First-principles data

GGA-PBEsol predicts that GeO8Si3 (space group C2) (+2% biaxial strain in the (100) plane, other dimensions held) has a calculated Eg (direct) of 4.933 eV. HSE06@PBE gives AsGaInP (space group R3m) a calculated Eg (direct) of 0.762 eV. GGA-PBEsol predicts that O9Sn2Sr3Zr (space group Pmm2) has a calculated Eg (direct) of 2.267 eV. mBJ predicts that Ge2O6TiZr (space group Pmm2) has a calculated Eg (direct) of 2.627 eV. HSE06 gives OsRuAs4 (space group P2/m) (-1.5% uniaxial strain along [001]) (remark: doubtful: the step to a band edge, which was taken from another method's bands, may not hold here) a calculated Eg (direct) of 1.535 eV. HSE06@PBE predicts that a freestanding sheet of InSbSeTe2 (+6% biaxial strain in its plane) has a calculated Eg (direct) of 1.328 eV. LDA (VWN) predicts that β-gallium monoselenide has a calculated Eg (direct) of 0.601 eV. Experiment gives it a smallest direct gap of 1.97 eV (powder, diffuse reflectance). GGA-PBEsol gives GeMg2O2Se2 (space group Cm) (-3% uniaxial strain along [010]) a calculated Eg (direct) of 0.575 eV. HSE06 predicts that yttrium orthoniobate (space group P-4m2) has a calculated Eg (direct) of 3.466 eV. Experiment gives YNbO4 (C2/c) a band gap of 4.1 eV. GGA-PBE predicts that FH7Mg4 (space group Amm2) has a calculated Eg (direct) of 4.787 eV. PBE+D3(BJ) predicts that Ga2SSe (space group P-6m2) has a calculated Eg (direct) of 1.085 eV. GW (G0W0 from PBEsol) gives Al2GaN4Sc (space group P3m1) (+1.5% biaxial strain in the (0001) plane) a calculated Eg (direct) of 4.346 eV.